Simulation summary

SrAu₅Al₂As (Pmmn)
functional: PET-MAD, harmonic, on a structure that the potential relaxed and DFT didn't
lowest optical phonon at Γ (negative if imaginary) by a learned potential: 14 cm⁻¹
highest phonon at Γ without the LO shift by a learned potential: 292 cm⁻¹
lowest phonon among the waves that double the cell (negative if imaginary) by a learned potential: 6 cm⁻¹
most imaginary phonon (negative, or 0 if there is none) by a learned potential: 0 cm⁻¹
top of the phonon spectrum by a learned potential: 312 cm⁻¹
mean phonon frequency by a learned potential: 118 cm⁻¹

ordered Zr₀.₅Ti₀.₅O₂ (P2₁/c)
functional: r²SCAN
formation energy: -3.50 eV per atom
measured: ZrTiO4 (alloy, Pbcn): formation enthalpy = -2024 kJ/mol, or -3.496 eV/atom (298.15 K, oxide-melt solution calorimetry)

LiAlV₂S₆ (C2), double counting: following, bands: r2scan, kelvin: 600
functional: r²SCAN+DMFT at 600 K, paramagnetic
paramagnet's largest lasting local moment along one axis by DMFT: 1.18 μB
largest instantaneous local moment along one axis by DMFT: 1.88 μB

Ca₃AsP (Pnma)
functional: r²SCAN
density: 2.88 g/cm³
energy above competing phases: -10 meV/atom
cohesive energy: 3.87 eV/atom

TaAu₂ (I4/mmm)
functional: r²SCAN, Reuss's bound at 300 K
Reuss bulk modulus at 300 K by r2SCAN: 171.2 GPa

Ti3WN6 (P2/m)
functional: r²SCAN
volume: 11.7 Å³ per atom

Re₃Al (Pm3̄n)
functional: PBEsol
shear modulus: 122 GPa
Young's modulus: 324 GPa

TaTcO₄ (I4₁md)
functional: HSE06
calculated least direct gap: 2.14 eV

Nb₄VTe₄ (Cm)
functional: r²SCAN
volume: 23.9 Å³ per atom

NiVO3 (Cc)
functional: r²SCAN+U
formation energy: -1.94 eV per atom

TiO2 (C2/c), (110) surface
functional: r²SCAN
surface energy: 0.77 J/m²
measured: TiO2 (rutile, P42/mnm): mean surface energy = 2.2 J/m² (surface enthalpy)

TiRuS₃ (R3̄)
functional: r²SCAN+rVV10
formation energy: -1.14 eV per atom

Cr2ReO6 (P42/mnm)
functional: r²SCAN+U
calculated least direct gap: 0.78 eV

Pd₃Sn₂Se₂ (R3̄m), (011̄5)-oriented surface
functional: r²SCAN+rVV10
surface energy: 0.74 J/m²

Ag₃ScZrTe₅ (P2₁/m)
functional: r²SCAN+rVV10
density: 6.80 g/cm³
energy above competing phases: 37 meV/atom
cohesive energy: 3.90 eV/atom

Er₂RhSi₂ (C2/m)
functional: r²SCAN
volume: 19.0 Å³ per atom

CaCu₂O₂ (I4₁/amd)
functional: r²SCAN+U+rVV10
volume: 12.7 Å³ per atom

ordered Hf₀.₅Ti₀.₅B₂ (P6/mmm), plane: (0 0 1), along: 1 0 0
functional: r²SCAN
ideal shear strength of the (001) planes along a: 44.3 GPa
shear strain at the peak stress: 28 %

Mn₂Al (I4/mmm)
functional: r²SCAN
magnetic moment: 0.00 μB per atom

Ni₄AlPSe₄ (P6₃mc)
functional: r²SCAN+rVV10
volume: 17.3 Å³ per atom

Ag₂VCO₂F₆ (P1̄)
functional: r²SCANh
volume: 15.7 Å³ per atom

Sc₂NbO₅ (P1)
functional: r²SCAN
formation energy: -3.40 eV per atom

Mg₂CdSeS₂ (Cmc2₁)
functional: r²SCAN+rVV10
volume: 24.4 Å³ per atom

LaMnFeCrN4 (P32)
functional: r²SCAN
formation energy: -0.74 eV per atom